First-principles data

Hf1 Pt1 S8 Sn2 (space group #12), (100) biaxial strain, ε = -3%
functional: DFT (r2SCAN)
volume per atom: 21.9 Å³/atom

Hf2 N4 Ti1 Zr1 (space group #99)
functional: DFT-PBEsol
volume per atom: 11.1 Å³/atom

Sr2Pb4Sb3As (space group Cm)
functional: DFT-PBEsol
volume per atom: 32.7 Å³/atom

As1 Ca1 Li1 (space group #129)
functional: DFT (r2SCAN)
volume per atom: 28.4 Å³/atom

ZnPSeS2 (space group P-1)
functional: rVV10
volume per atom: 21.5 Å³/atom

Au2 V1 (space group #63)
functional: MACE-MPA-0 (machine-learned potential)
volume per atom: 16.7 Å³/atom
expt.: volume 15.93 Å³/atom (diffraction)

Al1 As1 Ga3 Sb3 (space group #156), uniaxial strain ε = -2% along [112̄0]
functional: PET-OMAD-S (machine-learned potential)
volume per atom: 26.9 Å³/atom

cubic rhenium(VI) oxide, uniaxial strain ε = +1.5% along [111]
functional: MS-B86bl
volume per atom: 13.6 Å³/atom
expt.: unstrained ReO3 (Pm-3m): volume 13.02 Å³/atom (diffraction)

Co1 Cs1 O2 (space group #129)
functional: r²SCAN+rVV10
remark: not the ground state; doubtful: it relaxed to a cell whose proportions differ from the given one's by over 8%
volume per atom: 16.9 Å³/atom

Cd2 Cs1 K1 P2 (space group #164)
functional: DFT-PBEsol
volume per atom: 29.4 Å³/atom

Ba2Bi2O5 (space group P21/c)
functional: hybrid DFT (HSE06)
volume per atom: 19.1 Å³/atom

Fe2 Ni3 Pt1 (space group #123)
functional: hybrid DFT (HSE06)
remark: doubtful: it relaxed to a cell whose proportions differ from the given one's by over 8%
volume per atom: 12.4 Å³/atom

Cd1 Ga3 Sc2 (space group #156)
functional: DFT (r2SCAN)
volume per atom: 18.7 Å³/atom

Co1 Ga2 V1 (space group #123)
functional: r²SCAN+rVV10
volume per atom: 12.5 Å³/atom

Al4 Ga1 Ti5 (space group #123)
functional: DFT (LDA)
volume per atom: 15.2 Å³/atom

wurtzite CdSe (space group P63mc), -0.75% uniaxial strain along [11-20]
functional: PET-MAD-S 1.6 (machine-learned potential)
volume per atom: 28.8 Å³/atom
expt.: unstrained CdSe (P63mc): volume 28.05 Å³/atom (diffraction)

As1 F4 Rb1 (space group #5)
functional: DFT-PBEsol
volume per atom: 18.9 Å³/atom

B1 Ga1 P2 (space group #156)
functional: DFT-PBEsol
volume per atom: 15.6 Å³/atom

MgZnC4N4S4 (space group I-4)
functional: DFT (LDA)
remark: doubtful: it relaxed to a cell whose proportions differ from the given one's by over 8%
volume per atom: 17.0 Å³/atom

In2GaAsSb2 (space group Imm2)
functional: DFT (LDA)
volume per atom: 29.5 Å³/atom

hexaboron monoxide (B₆O) (space group #166), under an applied pressure of 4 GPa
functional: DFT (r2SCAN)
volume per atom: 7.2 Å³/atom
expt.: B6O (R-3m) at ambient pressure: volume 7.34 Å³/atom (diffraction)

Cd2 Mg3 Te6 Zn1 (space group #1)
functional: DFT-PBEsol
volume per atom: 32.6 Å³/atom

Al2 As2 B1 P1 (space group #119)
functional: PET-MAD-S 1.6 (machine-learned potential)
volume per atom: 19.0 Å³/atom

Ga3AlAs4 (space group Amm2)
functional: MACE-MPA-0 (machine-learned potential)
volume per atom: 23.6 Å³/atom